DFT (PBEsol) gives the B2 CoHf(110) surface (11.0 Å thick film) (remark: not the ground state; doubtful) a density of states N(E) averaged over approximately E_F ± 0.2 eV of 0.793 states/eV per atom, a spin polarization P close to the Fermi level of 4.31 % and a highest spin moment of any atom of 0.279 Bohr magnetons.
DFT (PBE) gives a neutral interstitial carbon atom in rutile-type vanadium difluoride (24-atom supercell) a largest atomic shift in the host crystal of 1.899 Å.
r2SCAN+D3(BJ) gives a substitutional chlorine impurity at the sulfur site (site 2 of 6) in trigonal MoNbS3Se (space group P3m1) (5.56% Cl-doped) a density of states N(E) averaged over approximately E_F ± 0.4 eV of 0.471 states/eV per atom.
HSE06@PBE predicts that the β-NaFeO2-type magnesium silicon nitride(010) surface (6.5 Å thick film) has an ionization potential of 6.3 eV.
WC gives orthorhombic Al4PtCuTa2 (space group Cmmm) a density of states N(E) averaged over approximately E_F ± 0.4 eV of 0.953 states/eV per atom.
MACE-MPA-0 (machine-learned potential) predicts that the (010) surface of GeSi2N4 (space group P21/m) (7.4 Å film) has an E_surf of 2.3 J m⁻².
DFT (PBEsol) predicts that a neutral vacancy on the iron sublattice in trigonal NiFeMn (space group P3m1) (27 atoms per supercell, pure elements as reference) has an E_form of 2.4 eV.
AM05 predicts that the rhombohedral BiNaTe2(11-20) surface (space group R-3m) (6.8 Å thick film) has an electron affinity χ of 4.0 eV.
WC predicts that tetragonal lutetium dihydride (space group I4/mmm) (-2% biaxial strain in the (001) plane) has a density of states N(E) averaged over approximately E_F ± 0.4 eV of 0.191 states/eV per atom.
DFT (PBEsol) gives a neutral vacancy on the oxygen sublattice (site 2 of 4) in monoclinic NbTaY2O8 (space group P2) (24 atoms per supercell, pure elements as reference) (remark: doubtful: it includes the strain energy of another functional's geometry) an E_form of 6.5 eV.
HSE06+D3(BJ) predicts that Cs4SnPb3I12 (space group I4/m) has a calculated E_gap of 1.9 eV.
DFT (PBE) gives the (11-20) surface of SrAuBi (space group P63/mmc) (4.9 Å film) an average nearest-neighbor distance of 2.908 Å, a film thickness (nucleus to nucleus) of 3.097 Å and a shortest interatomic distance of 2.815 Å.
DFT (PBE) gives monoclinic Al2GaInSc2N6 (space group C2) an average electron effective mass of 0.55 m_0.
DFT (PBE) predicts that a substitutional nitrogen impurity at the carbon site in rhombohedral Mg2Ag2CO (space group R3m) (1 in every 4, with -0.8% equibiaxial strain parallel to (0001) in the ordered crystal's frame) (remark: doubtful: it includes the strain energy of another functional's geometry) has a substitutional energy of -2.8 eV.
r2SCAN meta-GGA predicts that cubic strontium disilicide has a lattice parameter along the a axis of 6.541 Å. Experimentally, it has a = 6.54 Å (SrSi2 type).
r2SCAN meta-GGA predicts that a substitutional gallium impurity at the silicon site in monoclinic titanium orthosilicate (space group C2) (1 out of 6) (remark: doubtful: it includes the strain energy of another functional's geometry) has a substitutional energy of 6.0 eV.
r2SCAN+SOC gives YGe3 (space group Cmcm) a density of states N(E) averaged over approximately E_F ± 0.2 eV of 0.294 states/eV per atom.
DFT (PBE) predicts that a sheet of tantalum(IV) sulfide has a WF of 5.1 eV.
DFT-LDA predicts that the orthorhombic cobalt monoboride(001) surface (space group Pnma) (5.8 Å thick film) has a WF of 5.4 eV.
DFT (PBEsol) gives a substitutional iron impurity at the manganese site in manganese aluminium boride MAB phase (1 out of 10) a density of states N(E) averaged over approximately E_F ± 0.4 eV of 0.568 states/eV per atom, a spin polarization P close to the Fermi level of 17.70 %, a net spin magnetic moment per cell of 4.722 Bohr magnetons and a highest spin moment of any atom of 1.204 Bohr magnetons.
r2SCAN meta-GGA gives the trigonal In6PSb5(10-10) surface (space group P-3m1) (7.3 Å thick film) a WF of 4.3 eV.
DFT-LDA gives the tetragonal NiMg2(101) surface (space group I4/mcm) (9.9 Å thick film) a WF of 4.0 eV.
DFT-LDA gives Co2AlPb2 (space group P-3m1) a density of states N(E) averaged over approximately E_F ± 0.4 eV of 0.872 states/eV per atom.
SCAN predicts that a neutral silicon antisite on the phosphorus site (site 1 of 3) in a sheet of silicon monophosphide (36-atom supercell) (remark: doubtful) has an electron affinity χ of 4.9 eV.
HSE06 hybrid DFT predicts that a sheet of hexagonal indium(II) telluride (space group P63/mmc) (1 monolayer) has a calculated E_gap of 2.3 eV. Experiment gives InTe (P63/mmc) a band gap of 1.8 eV (film, 2 layers, scanning tunnelling spectroscopy).
DFT (PBE) predicts that the orthorhombic NbTiSi2(100) surface (space group Immm) (5.4 Å thick film) has an E_surf of 1.9 J m⁻².
r2SCAN meta-GGA gives a substitutional indium impurity at the tin site in tetragonal SnLiKN2 (space group P-4m2) (16.7% In-doped) a highest spin moment of any atom of 0.143 Bohr magnetons.
DFT (PBEsol) predicts that a neutral C interstitial in rock-salt HfN (space group Fm-3m) (32-atom cell, N-rich) has an E_form of 4.4 eV.
DFT (PBEsol) gives the (110) surface of Fe5PtNi4 (space group P4/mmm) (7.2 Å film) a magnetic moment per atom of 1.7 μB per atom.
DFT (PBEsol) predicts that the (010) surface of InGaPAs (space group Pm) (14.2 Å film) has an E_surf of 0.6 J m⁻².
DFT (PBE) gives a neutral vacancy on the bismuth sublattice in rhombohedral BiLi5 (space group R32) (Bi-rich case, periodic cell with 24 atoms) an E_form of 2.5 eV.
DFT (PBE) gives a (11-20) film of AgCd (about 8 Å thick, with Au for the outermost Ag) a density of states N(E) averaged over approximately E_F ± 0.2 eV of 0.392 states/eV per atom.